According to DFT-HSE06, Pd substituting for Ta in wolframite InTaO4 in P2/c (1 in 4) has a theoretical largest eigenvalue gap in the neighborhood of the Fermi level of 1.863 eV, a theoretical gap between the highest occupied and lowest unoccupied levels of 0.830 eV, a total spin magnetic moment of the cell of 1 μB and a maximum site-projected spin moment of 0.336 μB.

At the DFT-HSE06 level, In substituting for Ti in TiS2 in I41/amd (1 in 8) shows a theoretical largest eigenvalue gap in the neighborhood of the Fermi level of 0.388 eV and a theoretical gap between the highest occupied and lowest unoccupied levels of 0.000 eV. As measured, undoped TiS2 (CdI2 type, P-3m1) has a band gap of 0.3 eV (single crystal).

At the B1WC level, tetragonal zirconium monosulfide (ZrS) in #109 (remark: doubtful) shows a theoretical largest eigenvalue gap in the neighborhood of the Fermi level of 0.624 eV and a theoretical gap between the highest occupied and lowest unoccupied levels of 0.624 eV. Experiment gives ZrS (NaCl type, Fm-3m) a band gap of 0 eV (a metal, no gap).

According to r2SCANh, a Sc_{i}^{0} center in cubic Ba2ScRuO6 in #225 (30-atom cell) (remark: not the ground state; doubtful) has a theoretical largest eigenvalue gap in the neighborhood of the Fermi level of 0.639 eV.

At the optB88-vdW level, a Ge_{B} center in hexagonal NaBC in #194 (1 in 18) shows a theoretical largest eigenvalue gap in the neighborhood of the Fermi level of 0.908 eV and a theoretical gap between the highest occupied and lowest unoccupied levels of 0.000 eV.

At the DFT-HSE06 level, an As_{Bi} center in tetragonal K2Ca2SbBi in #99 (1 in 4) shows a theoretical largest eigenvalue gap in the neighborhood of the Fermi level of 1.789 eV and a theoretical gap between the highest occupied and lowest unoccupied levels of 1.789 eV.

At the DFT-HSE06 level, a Bi_{Sb} center (site 2 of 3) in triclinic In2Al2PSb3 in #1 (1 in 12) shows a theoretical largest eigenvalue gap in the neighborhood of the Fermi level of 0.742 eV and a theoretical gap between the highest occupied and lowest unoccupied levels of 0.742 eV.

According to DD-r2SCANH, F substituting for O in MoOCl4 in I4 (1 in 4) (remark: doubtful: the run may have ended in a false, metastable or unconverged electronic or spin state) has a theoretical largest eigenvalue gap in the neighborhood of the Fermi level of 1.518 eV.

According to DFT-HSE06, a Br_{Se} center in triclinic CdAl2S3Se in #1 (1 in 5) has a theoretical largest eigenvalue gap in the neighborhood of the Fermi level of 3.291 eV and a theoretical gap between the highest occupied and lowest unoccupied levels of 0.000 eV.

At the DFT-HSE06 level, a Fe_{Li}^{0} center in cubic LiAc2FeO6 in #225 (40-atom cell) (remark: not the ground state) shows a theoretical largest eigenvalue gap in the neighborhood of the Fermi level of 0.683 eV, a theoretical gap between the highest occupied and lowest unoccupied levels of 0.000 eV, a total spin magnetic moment of the cell of 19 μB and a maximum site-projected spin moment of 3.784 μB.

At the mBEEF level, As substituting for Si in Zn2SiO4 in I-42d (1 in 6) shows a theoretical largest eigenvalue gap in the neighborhood of the Fermi level of 3.095 eV and a theoretical gap between the highest occupied and lowest unoccupied levels of 0.000 eV. Measurements on undoped Zn2SiO4 (willemite, R-3) find a band gap of 5.4 eV.

At the HISS level, monoclinic Cd3HgS3Se in #8 shows a theoretical largest eigenvalue gap in the neighborhood of the Fermi level of 1.877 eV and a theoretical gap between the highest occupied and lowest unoccupied levels of 1.877 eV.

According to DFT-HSE06, orthorhombic CdZn3S3Se in #28 has a theoretical largest eigenvalue gap in the neighborhood of the Fermi level of 2.643 eV and a theoretical gap between the highest occupied and lowest unoccupied levels of 2.643 eV.

According to DFT-HSE06, a C_{Si} center in beta-dimagnesium silicate (1 in 8) has a theoretical largest eigenvalue gap in the neighborhood of the Fermi level of 6.161 eV and a theoretical gap between the highest occupied and lowest unoccupied levels of 6.161 eV. Experimentally, undoped Mg2SiO4 (forsterite, Pnma) has a band gap of 8.8 eV.

At the DFT-PBEsol level, a Ga_{In} center (site 2 of 2) in monoclinic indium orthovanadate in #12 (1 in 4) shows a theoretical largest eigenvalue gap in the neighborhood of the Fermi level of 2.904 eV and a theoretical gap between the highest occupied and lowest unoccupied levels of 2.904 eV.

According to mBJ, an As_{Ta} center (site 2 of 2) in triclinic bismuth orthotantalate (12.5% As) has a theoretical largest eigenvalue gap in the neighborhood of the Fermi level of 4.044 eV and a theoretical gap between the highest occupied and lowest unoccupied levels of 4.044 eV. Measurements on undoped BiTaO4 (P-1) find a band gap of 3.06 eV (powder, UV-vis diffuse reflectance).